DFT results

- trigonal GaAl$_{2}$SbAs$_{2}$ in P3m1: DFT-HSE06 computed minimum vertical band gap 0.559 eV
- anatase-type stannic oxide in I4$_{1}$/amd: DFT-r2SCAN computed minimum vertical band gap 2.747 eV [experiment: SnO2 (P42/mnm): band gap = 3.6 eV (300 K, optical)]
- monoclinic Sc$_{2}$GaAl$_{3}$N$_{6}$ in Cm: mBJ computed minimum vertical band gap 2.659 eV
- trigonal HgAs$_{2}$O$_{6}$ in P-31m, under biaxial strain of +1.5% in the (0001) plane: HSE06@PBE computed minimum vertical band gap 3.045 eV
- rhombohedral ordered Sc$_{0.5}$Ga$_{0.5}$N in R-3m: r2SCAN+rVV10 computed minimum vertical band gap 3.301 eV
- tetragonal SrPbZrTiO$_{6}$ in P4mm: GW (G0W0@PBE) computed minimum vertical band gap 4.051 eV
- hexagonal Sr$_{2}$TlAsI$_{2}$ in P-6m2, under biaxial strain of +1.5% in the (0001) plane: DFT-HSE06 computed minimum vertical band gap 1.181 eV
- orthorhombic InNbO$_{4}$ (indium orthoniobate) in Cmmm, under biaxial strain of +2% in the (001) plane: DFT (LDA) computed minimum vertical band gap 1.789 eV
- ScSnSbSe$_{4}$, two-dimensional (2D) nanosheet: DFT-PBEsol computed minimum vertical band gap 0.822 eV
- WMoS2Se2 in P-6m2, -1% biaxial strain in the (0001) plane: PBEsol+D3(BJ)-ATM computed minimum vertical band gap 1.451 eV [experiment: WMoS2Se2 (alloy, P63/mmc): optical gap = 1.74 eV (nanostructure, UV-Vis absorbance)]
- orthorhombic Si$_{2}$GeO$_{6}$ in C222, under biaxial strain of -2.4% in the (001) plane, other dimensions fixed: PBE+D3(BJ) computed minimum vertical band gap 4.897 eV
- antifluorite magnesium methanide, [001] axis strained uniaxially by -2.4%: PBE0@PBE computed minimum vertical band gap 2.990 eV
- orthorhombic GeHfO$_{4}$ in Cmmm: DFT (LDA) computed minimum vertical band gap 1.721 eV
- 3C-carborundum, at 2.5 GPa: DFT (LDA) computed minimum vertical band gap 4.611 eV [experiment: SiC (3C, F-43m) at ambient pressure: smallest direct gap = 6.0 eV (298 K)]
- hexagonal HfSiO$_{4}$ (hafnium orthosilicate) in P-6m2: HSE06@PBE computed minimum vertical band gap 6.357 eV
- PbCl$_{2}$ (lead dichloride), two-dimensional (2D) nanosheet: HSE06@PBE computed minimum vertical band gap 4.678 eV
- Al3P2As in P3m1, -3.6% biaxial strain in the (0001) plane, other dimensions held: HSE06@PBE computed minimum vertical band gap 3.102 eV
- orthorhombic Al$_{3}$TaO$_{7}$ in C222$_{1}$: HSE06@PBE computed minimum vertical band gap 4.718 eV
- rhombohedral PbCdSeTe in R3m, [0001] axis strained uniaxially by +0.8%: revTPSS computed minimum vertical band gap 0.953 eV
- rhombohedral ordered Cd$_{0.2}$Zn$_{0.8}$S in R3m: DFT-PBE computed minimum vertical band gap 1.655 eV [experiment: Cd0.2Zn0.8S (alloy, F-43m): band gap = 3.25 eV (film, 190 nm, optical absorption)]
- triclinic K$_{2}$Li$_{8}$NbSbO$_{10}$ in P1: DFT-PBE computed minimum vertical band gap 3.660 eV
- orthorhombic Ag$_{2}$S (silver(I) sulfide) in Cmcm: DFT-PBEsol computed minimum vertical band gap 0.949 eV [experiment: Ag2S (P21/c): band gap = 1.1 eV]
- trigonal elemental selenium in P3$_{2}$21, at 2 GPa: HSE06@PBE computed minimum vertical band gap 1.230 eV [experiment: Se (P3221) at ambient pressure: smallest direct gap = 1.95 eV (at an unstated temperature)]
- orthorhombic ordered Cd$_{0.5}$Zn$_{0.5}$Se$_{0.5}$S$_{0.5}$ in Pmm2, under biaxial strain of -3% in the (001) plane: GW (G0W0@PBE) computed minimum vertical band gap 1.575 eV [experiment: Cd0.5Zn0.5Se0.5S0.5 (wurtzite, P63mc): band gap = 2.43 eV (film, 300 K, optical transmission)]
- trigonal MgCd$_{3}$Zn$_{2}$S$_{6}$ in P3m1, [1-100] axis strained uniaxially by -1.5%: HSE06@PBE computed minimum vertical band gap 2.227 eV
- InSc2AlO6 in R3, +1.5% biaxial strain in the (0001) plane: LAK computed minimum vertical band gap 4.400 eV
- cubic InN (indium(III) nitride) in F-43m: DFT-HSE06 computed minimum vertical band gap 0.355 eV [experiment: band gap = 0.61 eV (zincblende, direct)]
- BiSb$_{3}$S$_{6}$, two-dimensional (2D) nanosheet: HSE06@PBE computed minimum vertical band gap 1.934 eV
- orthorhombic CsGaOS in Pmm2: DFT-PBEsol (remark: doubtful: the gap is so narrow that the bands may be crossed or inverted) computed minimum vertical band gap 0.337 eV
- orthorhombic Ta$_{2}$O$_{5}$ (tantalum(V) oxide) in Cmmm, Cmmm starting structure: PBEsol0 computed minimum vertical band gap 4.870 eV [experiment: Ta2O5 (Amm2): band gap = 4.0 eV (powder, diffuse reflectance)]
- Ag2GeS3 in Cc: DFT-HSE06 computed minimum vertical band gap 1.409 eV [experiment: Ag2GeS3 (Cmc21): smallest direct gap = 2.13 eV (powder, UV-vis diffuse reflectance)]
- trigonal Al$_{3}$Sb$_{2}$As in P3m1: DFT-PBE computed minimum vertical band gap 0.342 eV